crystal & symmetry & functional & result & experiment \\
\hline
PbFCl-type barium fluorobromide & - & HSE06 & theoretical Eg (direct) 6.07 eV & band gap = 8.3 eV (excitation spectrum threshold) \\
tetragonal LaLiSiS4 & I-4 & r2SCAN+rVV10 & theoretical Eg (direct) 1.93 eV & LaLiSiS4 (Ama2): band gap = 3.71 eV \\
monoclinic KSeO2F (potassium fluoroselenite) & Pc & r2SCANh & theoretical Eg (direct) 3.98 eV; density 3.23 g/cm^3 & - \\
cubic AuLuCs2I6 & Fm-3m & HSE06 & theoretical Eg (direct) 2.33 eV & - \\
HgSbF3 & R3m & HSE06 & theoretical Eg (direct) 3.40 eV & - \\
KGe3P3 & Pmc21 & HSE06 & theoretical Eg (direct) 2.14 eV & - \\
rhombohedral Zn3Tl2SeS4 & R3m & HSE06 & theoretical Eg (direct) 1.91 eV & - \\
trigonal HgSbO3 & P-31m & HSE06 & theoretical Eg (direct) 2.21 eV; density 6.71 g/cm^3 & - \\